DFT results

HSE06@PBE gives MgSr3HF7 (space group Amm2) a calculated band-gap energy of 5.5 eV.
Experiment gives unstrained IrLaGe3 (I4mm) a band gap of 0 eV (a metal, no gap). DFT (PBEsol) gives IrLaGe3 (space group I4mm) (biaxially strained by +2% in the (001) plane) a calculated band-gap energy of 0.0 eV.
DFT (PBEsol) gives NiMo3 (space group Pm-3m) an elastic tensor component C11 of 319.0 GPa, an elastic tensor component C12 of 236.0 GPa, an elastic tensor component C44 of 147.8 GPa, a Hill-averaged Poisson ratio of 0.348, a longitudinal sound speed in the polycrystalline material of 6.110 km s⁻¹ and a transverse sound velocity v_t of the polycrystalline aggregate of 2.950 km s⁻¹.
DFT (LDA) gives hexagonal perovskite MgCsCl3 (+1.5% uniaxial strain parallel to [0001]) an average volume per atom of 26 A^3/atom.